Q: What does r2SCAN give for LaNb7Cr16 in P-43m?
A: The bulk modulus is 59 GPa.

Task: estimate the r2SCAN result for Va_N^{×} in NaBeN in P4/nmm.
Answer: change of the net moment by a vacancy 1 μB

Q: What does r2SCAN give for Pt3Ga2GeSi3 in Pcca?
A: The volume is 16 Å³ per atom.

Q: What does a hybrid's calculation of manganese's light (HSE06 ΔSCF on r²SCAN+U's structure, scaled to measurement) give for CaCdBe2F8 in I-4m2?
A: The energy of Mn²⁺'s emission is 2.63 eV.